Calculated properties

crystal, space group, method, mean atomic volume [Å^3/atom], measured
La2CuAg3Al4, P-4m2, r2SCAN, 20.8, -
SrGa4Te7, Pmn2_1, r2SCAN+rVV10, 33.3, -
ScHfNiRu, F-43m, r2SCAN, 16.2, -
CuAu9In2, P4/mmm, r2SCAN, 17.6, -
Li6NiF8, Fm-3m, r2SCAN+U, 9.0, -
Y3Ru2, P6_3/m, r2SCAN, 23.7, -
Ba6SnGe2, Immm, r2SCAN, 42.2, -
Ti2Nb8Mo, C2/m, r2SCAN, 17.6, -
AgCl2 (silver dichloride), C2/m, r2SCAN+rVV10, 23.9, -
LiYbSe2, P6_3/mmc, r2SCAN, 23.4, -
Rb2CuV2O4(PO4)2, P2_1/c, r2SCAN+U, 14.2, "volume = 14.08 Å³/atom (100 K, diffraction)"
Li2SrTiS4, I-42m, r2SCAN, 21.6, -